First-principles data

We ran DFT (r2SCAN) on Hf3TeSSe4 (Cm) and found that its directionally averaged hole effective mass (harmonic mean) is 0.263 m_e.
We ran DFT-PBEsol on ordered Ta₁.₅Nb₀.₅S₅ (No. 8) and found that its cell volume per atom is 24 Å³/atom.
We ran DFT-PBEsol on Ba2ZrTiO6 (Amm2) (-1.5% biaxial strain in the (001) plane) and found that its electron effective mass m* is 0.63 m_e.
We ran r²SCAN+rVV10 on HfNbN₂ (hafnium niobium nitride) (No. 8) (remark: doubtful: it includes the strain energy of another functional's geometry) and found that its formation enthalpy is -1.6 eV atom⁻¹.
When Sc₃Li₂NaN₃Cl₃ (No. 8) (+1.2% (010) biaxial strain) is calculated with r²SCAN+rVV10, the cell volume per atom is 15 Å³/atom.
We ran DFT-PBE on ordered Mg₀.₄Cd₀.₆O (No. 119) (under 12 GPa) and found that its a-axis length is 3.322 Å, its lattice parameter c is 24.54 Å, its mass per unit volume is 5.713 g cm⁻³, its nearest-neighbor distance averaged over all atoms is 2.026 Å and its average Cd-site bond length (4 nearest neighbors) is 2.157 Å.
When B2 PdMg (+1% uniaxial deformation along [001]) is calculated with DFT-PBEsol, the cell volume per atom is 16 Å³/atom. Experiment gives unstrained PdMg (Pm-3m) a volume of 15.19 Å³/atom (diffraction).
We ran DFT (r2SCAN) on ordered MoSe₀.₅Te₁.₅ (No. 156) (-2% uniaxial deformation along [0001]) and found that its calculated direct gap Eg,dir is 0.736 eV.
When ordered GaSe₀.₂₅S₀.₇₅ (No. 156) (+0.75% (0001) biaxial strain) is calculated with DFT (LDA), the calculated energy band gap is 1.0 eV.
We ran GFN1-xTB (tight binding) on Sn3Si5 (P3m1) and found that its Hill-averaged shear modulus GH is 26.70 GPa, its Hill Young's modulus EH is 70.52 GPa, its second-order elastic constant C11 is 99.26 GPa, its second-order elastic constant C12 is 45.51 GPa, its second-order elastic constant C13 is 41.89 GPa and its second-order elastic constant C33 is 136.0 GPa.
We ran DFT-PBE on rock-salt LaS (No. 225) and found that its cell volume per atom is 25 Å³/atom. In the lab, it shows a volume of 24.24 Å³/atom (diffraction).
We ran MACE-MPA-0 (machine-learned potential) on Sn₅Pb₃O₈ (tin lead oxide) (No. 99) (remark: doubtful: it includes the strain energy of another functional's geometry) and found that its formation enthalpy is -1.4 eV atom⁻¹.
When Pb₃HfNb₂O₉ (lead hafnium niobium oxide) (No. 65) (+1% (100) biaxial strain) is calculated with TPSS, the electronic density of states near the Fermi level (within about 0.4 eV) is 0.301 states/eV per atom.
When wurtzite BeSe (No. 186) is calculated with hybrid DFT (HSE06), the calculated direct gap Eg,dir is 4.993 eV. Measurements on BeSe (zincblende, F-43m) find a smallest direct gap of 5.5 eV (direct gap at zone centre).
When VSe2 (P-3m1) is calculated with PBE+D3(BJ) (remark: not the ground state), the mass per unit volume is 6.149 g cm⁻³, the nearest-neighbor distance averaged over all atoms is 2.471 Å, the a-axis length is 3.300 Å, the lattice parameter c is 5.981 Å and the average V-site bond length (6 nearest neighbors) is 2.471 Å. As measured, it has a = 3.35, c = 6.12 Å (1T).
When NaFeO₂ (sodium iron oxide) (No. 12) (+2% uniaxial deformation along [001]) is calculated with DFT (LDA), the magnetic moment is 0.0 μ_B/atom. In the lab, unstrained NaFeO2 (R-3m) shows a saturation moment per atom of 1.25 μB (in a saturating field, pulsed-field magnetization to 25 T).
When Li₆WO₆ (lithium tungsten oxide) (No. 148) is calculated with DFT-PBE, the lowest zone-centre optic mode frequency (negative when imaginary) is 171.4 cm⁻¹, the mean clamped-ion dielectric constant is 3.658, the zero-frequency electronic refractive index (directional average) is 1.913 and the extraordinary minus ordinary refractive index is 0.060.
We ran PET-OMAD-S (machine-learned potential) on CdSnN₂ (cadmium tin nitride) (No. 160) and found that its Hill-averaged shear modulus GH is 38.55 GPa, its Hill Young's modulus EH is 104.1 GPa, its second-order elastic constant C11 is 176.3 GPa, its second-order elastic constant C12 is 89.81 GPa, its second-order elastic constant C13 is 77.43 GPa and its second-order elastic constant C33 is 201.3 GPa.
When cassiterite (SnO₂) (-2.4% (110) biaxial strain) is calculated with DFT-PBE, the cell volume per atom is 12 Å³/atom. Experiment gives unstrained SnO2 (P42/mnm) a volume of 11.92 Å³/atom (diffraction).
When TiZrGeSi₃ (No. 5) (-1% (001) biaxial strain) is calculated with PET-OMat-S (machine-learned potential), the strain energy per atom is 2.678 meV per atom and the mean in-plane normal stress in the tension-positive convention is -2.710 GPa.
When ordered W₀.₂₅Mo₀.₇₅S₂ (No. 194) is calculated with TPSS, the directionally averaged hole effective mass (harmonic mean) is 0.691 m_e.
We ran rev-vdW-DF2 on Mn₂PBr (No. 156) (using the Mn₂PI cell parameters) and found that its ⟨vF⟩ is 1.672 10⁵ m/s and its max. atomic spin moment ms is 3.592 Bohr magnetons.
We ran DFT (r2SCAN) on MoP (molybdenum phosphide) (No. 194) (+1.5% uniaxial deformation along [11̄00]) (remark: doubtful) and found that its total DOS at the Fermi energy is 0.445 states/eV per atom.
When W₂TaSiGe₅ (No. 8) is calculated with PET-MAD-S 1.6 (machine-learned potential), the cell volume per atom is 15 Å³/atom.